Formula & Space group & System & Theory & Theoretical band gap [eV] & measured \\
\hline
tetragonal CaPd$_2$PSi & I4mm, no. 107 & - & HISS & 0.00 & - \\
ilmenite-type MgGeO3 & R-3 & +1.5% biaxial strain in the (10-10) plane & r2SCAN meta-GGA & 4.62 & unstrained MgGeO3 (Pbca): optical gap = 5.68 eV (polycrystal, 295 K, diffuse reflectance) \\
Mg3Cd2O5 & C2/m & - & vdW-DF3-opt2 & 1.46 & - \\
monoclinic CuAgSn$_2$N$_2$O$_2$ & Pm, no. 6 & - & HSE06 hybrid DFT & 1.24 & - \\
hexagonal TiAgAl & P6$_3$/mmc, no. 194 & with the lattice vectors of TiPdAl & DFT-LDA & 0.00 & - \\
orthorhombic KBa$_2$BiO$_5$ & Immm, no. 71 & (010) in-plane biaxial strain of -3% & MN12-SX & 3.27 & - \\
tetragonal In$_4$NP$_2$As & P$\bar{4}$m2, no. 115 & - & HSE06 hybrid DFT & 0.31 & - \\
trigonal ordered Ga$_{0.5}$Al$_{0.5}$As & P3m1, no. 156 & (0001) in-plane biaxial strain of +1.5% & r²SCAN0 & 2.24 & - \\